Fe substituting for Ru in FeSi-type RuSi (space group P213) (12.5% Fe) was studied in DFT-PBEsol, where its calculated widest gap near the Fermi level equals 0.210 eV and its calculated gap between filled and empty levels equals 0.210 eV. Measurements on undoped RuSi (P213) find a band gap of 0.31 eV (activated resistivity).
A germanium atom occupying a boron lattice site (site 2 of 2) in B₃Al₂As₅ (space group C2) (doped with 16.7% germanium) was studied in DFT-PBE, where its calculated widest gap near the Fermi level equals 0.766 eV and its calculated gap between filled and empty levels equals 0.000 eV.